Simulation summary

BiRu2AlO6 in R3 by revTPSS => D(E) averaged from about 0.2 eV below to about 0.2 eV above E_F 0.847 states/eV per atom
Cd5SSe4 in Immm by DFT (PBEsol) => D(E) averaged from about 0.2 eV below to about 0.2 eV above E_F 0.295 states/eV per atom
CdMnO2 in Pmmm by DFT (PBEsol) => D(E) averaged from about 0.4 eV below to about 0.4 eV above E_F 0.065 states/eV per atom, highest spin moment of any atom 4.391 μ_B
Pb2TiMnO6 in P4/mmm, -2.4% uniaxial strain along [110], other dimensions held by CHGNet 0.3.0 (machine-learned potential) => strain energy per atom 5.292 meV per atom, uniaxial stress (+ tensile, − compressive) -5.955 GPa
LiAgS2 in Pnnm by DFT-LDA (remark: doubtful: the gap is so narrow that the bands may be inverted) => orientationally averaged effective hole mass (harmonic average) 1.451 mₑ
YTaO4 in P-4m2 by DFT (PBE) => average volume per atom 11.6 Å^3/atom [measured: YTaO4 (P2/c): volume = 12.25 Å³/atom (diffraction)]
NbB2 in P6/mmm, on the lattice of VB2 by DFT (PBEsol) => D(E) averaged from about 0.2 eV below to about 0.2 eV above E_F 0.228 states/eV per atom, average electron speed at the Fermi level 10.70 10⁵ m/s, G_H 360.2 GPa, Hill-averaged Young's modulus 891.8 GPa, elastic constant C11 1002 GPa, elastic constant C12 281.9 GPa [measured: unstrained NbB2 (ε, AlB2 type, P6/mmm): Young's modulus = 637 GPa]
PbZnS2 in R-3m by HSE06 hybrid DFT => theoretical bandgap energy 0.77 eV
TaRhCo2 in P4/mmm by DFT (PBEsol) => density ρ 13.35 g/cm3, mean NN distance 2.597 Å, cell parameter a 3.706 Å, c-axis length 3.640 Å, mean Rh-site bond distance (CN = 12) 2.605 Å
PtTe2 in P-3m1 by PBE+D3(BJ) => product of resistivity and electron mean free path, averaged over directions 15.43 10⁻¹⁶ Ω m², basal-plane ρλ 14.74 10⁻¹⁶ Ω m², ρλ along the c-axis 17.02 10⁻¹⁶ Ω m², polycrystalline Poisson's ratio ν (Hill average) 0.256, polycrystalline P-wave velocity 3.539 km s⁻¹, polycrystalline transverse sound velocity 2.027 km s⁻¹
Sb4Se3Te3 in Pmn21 by PBE+D3(BJ) (remark: doubtful: the k-points may have missed a band edge, or a crossing of bands) => theoretical bandgap energy 0.33 eV [measured: Sb2Se1.5Te1.5 (alloy): optical gap = 0.09 eV (optical properties)]
GeSiO4 in Ima2 by MACE-MPA-0+D3(BJ) (machine-learned potential) => E_form -2.33 eV/atom